First-principles data

r²SCAN+rVV10 gives UCo2Ni2In in C2221 a formation enthalpy of -0.07 eV per atom.
BEEF-vdW predicts that Ni5Cu2Al7 in Cmmm (remark: doubtful: it includes the strain energy of another functional's geometry) has a formation enthalpy of -0.53 eV per atom.
PBEsol predicts that a sheet of TaSSe (+2% uniaxial strain along a shortest lattice vector) (remark: doubtful) has a vacuum work function of 5.78 eV.
In the lab, Sb2S3 (orthorhombic, Pnma) at ambient pressure shows a band gap of 1.72 eV (298 K, direct). LDA gives Sb2S3 in R-3c, no. 167 (at 1 GPa) a computed band-gap energy of 0.82 eV.
MACE-MPA-0+D3(BJ) (machine-learned potential) predicts that Hf3ZrS2Se6 in P3m1, no. 156 has a formation enthalpy of -1.45 eV per atom.
HSE06 gives Nb2WTa5 in Imm2, no. 44 (remark: doubtful: it includes the strain energy of another functional's geometry) a formation enthalpy of -0.02 eV per atom.
r²SCAN gives Zn2Ge2AsP2Sb in P1, no. 1 a computed minimum direct band gap of 0.804 eV.
r²SCANh gives Zn3Pb2S4Se in I-4m2, no. 119 a computed band-gap energy of 0.60 eV.
SCAN+rVV10 gives Au3Ga in Immm, no. 71 (remark: doubtful: it includes the strain energy of another functional's geometry) a formation enthalpy of -0.10 eV per atom.
PBEsol gives Ba2AgTl4Al3 in P-4m2, no. 115 a density of states within about 0.2 eV of the Fermi energy of 0.401 states/eV per atom.
PBEsol+DMFT predicts that ZnNi5 in Cmmm, no. 65 has a long-time d-shell moment in the paramagnet (maximum over sites) of 0.252 Bohr magnetons, a largest instantaneous d-shell magnetic moment of 1.012 Bohr magnetons and a m*/m_band of 2.056.
PBEsol predicts that Ni2AgIn4 in R-3m, no. 166 has an elastic constant C33 of 126.6 GPa, an elastic constant C44 of 39.96 GPa, a Hill-averaged Poisson ratio of 0.353, a vL (polycrystal) of 3.848 km s⁻¹, a S-wave velocity of the polycrystalline material of 1.831 km s⁻¹ and a Debye temperature from elastic constants of 228.0 K.
SevenNet-l3i5 (machine-learned potential) predicts that ScHfZr2N4 in P2/m has a G_VRH of 130.1 GPa, a Hill-averaged Young's modulus of 330.0 GPa, a Hill-averaged Poisson ratio of 0.269, a vL (polycrystal) of 7.149 km s⁻¹, a S-wave velocity of the polycrystalline material of 4.020 km s⁻¹ and a Debye temperature from elastic constants of 583.1 K.
PET-OMat-S (machine-learned potential) gives Hf2MnIr2NiAl2 in P-4m2 a G_VRH of 72.07 GPa, a Hill-averaged Young's modulus of 191.1 GPa, an elastic constant C11 of 287.7 GPa, an elastic constant C12 of 118.3 GPa, an elastic constant C13 of 143.7 GPa and an elastic constant C33 of 260.8 GPa.
HSE06 gives ZnInGaSe3Te in P1 (+1.2% uniaxial strain along [100]) a computed minimum direct band gap of 1.954 eV, a directionally averaged hole effective mass (harmonic mean) of 0.348 m0, an elastic strain energy of 0.320 meV atom⁻¹ and a uniaxial stress (tension positive) of 0.424 GPa.
rigid-ion Morse (force field) predicts that BaCaSn2O6 in P4/mmm, no. 123 has a min. optical phonon freq. at Γ (imag. as negative) of -64.18 1/cm.
DD-RSH-CAM gives LiYO2 in P4/nmm, no. 129 (on the lattice of LiBiO2) an optical absorption threshold at 10 per micron of 6.719 eV, a reflectance R at λ = 589 nm of 7.520 %, a refractive index n (λ = 589 nm) of 1.756, an absorption index k at 589 nm of 0.000, a refractive index n (λ = 193 nm) of 2.085 and an absorption index k at 193 nm of 0.035.
When MgO (Fm-3m) is measured, the band gap is 7.8 eV (magnesia). HSEsol gives MgO in Fm-3m a computed band-gap energy of 6.38 eV.
r²SCAN gives W4PdGaS8 in F-43m, no. 216 a computed band-gap energy of 0.00 eV.
In the lab, unstrained InTe (Fm-3m) shows a volume of 29.22 Å³/atom (diffraction). PET-OMat-S (machine-learned potential) gives tetragonal InTe in I4/mcm, no. 140 (+0.8% uniaxial strain along [001]) a cell volume per atom of 33.9 A^3/atom.
vdW-DF2 gives HfZr2Ni4Ge4 in Immm, no. 71 (-1% uniaxial strain along [100]) a density of states within about 0.4 eV of the Fermi energy of 0.446 states/eV per atom.
BLYP predicts that HfV3In2C2 in P3m1, no. 156 has a computed band-gap energy of 0.00 eV.
In the lab, unstrained TiO2 (anatase, I41/amd) shows an electron mass of 1 m_e (single crystal). r²SCAN gives brookite TiO2 (+0.75% uniaxial strain along [100]) an electron band mass of 1.32 m0.
PBEsol predicts that MgScPd2 in Cmmm has a formation enthalpy of -0.80 eV per atom.
PBEsol predicts that AgTlS2 in R-3m, no. 166 has a formation enthalpy of -0.13 eV per atom.
r²SCAN gives La2Ni4ZnGa3 in P-4m2, no. 115 (+2.4% uniaxial strain along [110], other dimensions held) a mean NN distance of 2.590 angstrom, a minimum distance from Zn to its nearest neighbors of 2.474 angstrom and a longest center-to-vertex distance in the Zn coordination polyhedron of 2.474 angstrom.
PBEsol predicts that NiPbH6 in R-3m (+2.4% biaxial strain in the (10-10) plane, other dimensions held) has an elastic strain energy of 3.172 meV atom⁻¹ and an average of the two in-plane principal stresses (tension taken as positive) of 2.505 GPa.
MS-PBEl gives Rh7Sn3 in C2/m, no. 12 (remark: doubtful: it includes the strain energy of another functional's geometry) a formation enthalpy of -0.35 eV per atom.
mTASK predicts that MgInGaTe4 in I-4, no. 82 has a directionally averaged hole effective mass (harmonic mean) of 0.322 m0.
PBEsol+DMFT predicts that Ba3HfMn2O9 in P-3m1 (+1.5% shear strain between [0001] and [11-20]) has a long-time d-shell moment in the paramagnet (maximum over sites) of 2.980 Bohr magnetons and a largest instantaneous d-shell magnetic moment of 3.180 Bohr magnetons.
SCAN+rVV10 gives AuIn4 in I41/a a computed band-gap energy of 0.00 eV.
PET-OMat-S (machine-learned potential) predicts that RbSbV2O6 in I-42m has a min. optical phonon freq. at Γ (imag. as negative) of -473.4 1/cm.